Simulation summary

C54 titanium digermanide, compare: mixture by DFT (PBEsol) => V_0 (PBEsol) 15.49 Å3/atom, formation energy calculated with the PBEsol functional -0.519 eV atom⁻¹ [measured: volume 15.97 Å³/atom (diffraction)]